Calculated properties

We ran HSE on ZnCa (Pm-3m) and found that its density of states within about 0.4 eV of the Fermi level is 0.516 states/eV per atom. When BaSr4S5 (I4/mmm) is calculated with r²SCAN, the density is 3.732 g/cm³, the mean distance to the nearest neighbour is 3.016 Å, the lattice constant a is 4.340 Å, the lattice constant c is 30.62 Å and the mean distance from the Ba site to its 6 nearest neighbours is 3.100 Å. When Mn6Te5S (R3) ([11-20] axis strained uniaxially by -0.8%) is calculated with PBEsol+DMFT, the calculated band gap is 1.6 eV. When bismuth niobate (C2/c) (+0.75% biaxial strain parallel to (010)) is calculated with HSE, the calculated band gap is 3.8 eV. In the lab, unstrained BiNbO4 (phase not stated) shows a band gap of 3.5 eV. When GaB2Sb3 (Imm2) is calculated with PET-MAD-S 1.6 (machine-learned potential), the volume is 21 Å³ per atom. We ran GGA-PBEsol on DyRuNi (Imma) (-2.4% biaxial strain in the (100) plane) and found that its longest distance from Ni to its first shell of neighbours is 2.548 Å and its strain normal to the (100) plane is 2.687 %. When SnNiCo2 (P4/mmm) (using the Co2NiGa cell parameters) is calculated with PBEsol+SOC, the density of states within about 0.2 eV of the Fermi level is 1.240 states/eV per atom, the largest spin moment on one atom is 0.974 μB and the largest orbital moment on one atom, in size is 0.059 μB. We ran HSE on WMoB (P4/mbm) and found that its bulk modulus is 340 GPa. We ran GFN1-xTB (tight binding) on TiC (P63/mmc) and found that its bulk modulus is 217 GPa. Experimentally, TiC (rock-salt, Fm-3m) has a bulk modulus of 242 GPa. We ran PET-OMat-S (machine-learned potential) on AgRu2Co (P4/mmm) and found that its bulk modulus is 180 GPa. We ran GGA-PBEsol on simple cubic barium bismuthate (external pressure of 4.5 GPa) (remark: doubtful: the cells may differ in a second way, such as a distortion that only some of them made, so their differences needn't come from the stated change) and found that its mean distance to the nearest neighbour is 2.330 Å, its shortest distance from Bi to its first shell of neighbours is 2.148 Å and its longest distance from Bi to its first shell of neighbours is 2.164 Å. When AlLuB2O6 (R-3) is calculated with r²SCAN, the volume is 10 Å³ per atom. When BiAu3O6 (Cmmm) (using the Cu3BiO6 cell parameters) is calculated with BEEF-vdW, the density of states within about 0.2 eV of the Fermi level is 0.471 states/eV per atom. We ran r²SCAN on MgSrO4 (C2) (+1.5% biaxial strain in (100), no Poisson relaxation) and found that its mean electron mass is 1.41 electron masses. When gamma-tellurium dioxide (P212121) ([001] axis strained uniaxially by -2%) is calculated with rVV10 (remark: doubtful: it relaxed to a cell whose proportions differ from the given one's by over 8%), the volume is 15 Å³ per atom. In the lab, unstrained TeO2 (P212121) shows a volume of 15.23 Å³/atom (diffraction). We ran HSE06@PBE on HgKSe (C2/m) (using the KHgS cell parameters) and found that its calculated band gap is 1.6 eV.